* HfZrSe₄ (space group P3̄m1), Nb substituting for Hf, (0001)-oriented, in-plane biaxial strain of +1.5%, 1 of 4 sites doped: rev-vdW-DF2 net magnetic moment of the simulation cell (spin only) 0.998 Bohr magnetons, largest local spin magnetic moment μ_spin 0.563 Bohr magnetons
* alpha-germanium selenide, sheet, layer count 3: rSCAN VBM depth below vacuum 4.77 eV; vs experiment: GeSe (orthorhombic layered, Pnma): ionisation energy 5.48 eV (XPS)
* Ta2AsP (space group P-6m2): revPBE (remark: doubtful: it includes the strain energy of another functional's geometry) enthalpy of formation -0.66 eV/atom
* Ag2ClBr (space group R-3m), (11-20) surface, 8.1 Å film: revPBE (remark: doubtful: it includes the strain energy of another functional's geometry) surface energy σ 0.11 J/m2
* Mg₂CdZn₂O₅ (space group R3m): SevenNet-0 (machine-learned potential) arithmetic mean of the Voigt and Reuss shear moduli 34.75 GPa, E_VRH 94.50 GPa, elastic stiffness c11 169.3 GPa, elastic stiffness c12 82.38 GPa, elastic stiffness c13 75.72 GPa, elastic stiffness c33 206.4 GPa
* Sr₂PbBaHF₇ (space group Pm): PBE electron effective mass 0.95 mₑ
* InGa₃Te₂S₂ (space group P3m1), Sb substituting for Te (site 2 of 2), site fraction 1/8: revPBE+D3(BJ) (remark: doubtful: it includes the strain energy of another functional's geometry) substitutional energy 1.27 eV
* Cu₂Al₃ (0001) (space group P3̄m1), film 20.0 angstroms in thickness: SevenNet-l3i5 (machine-learned potential) surface energy σ 1.23 J/m2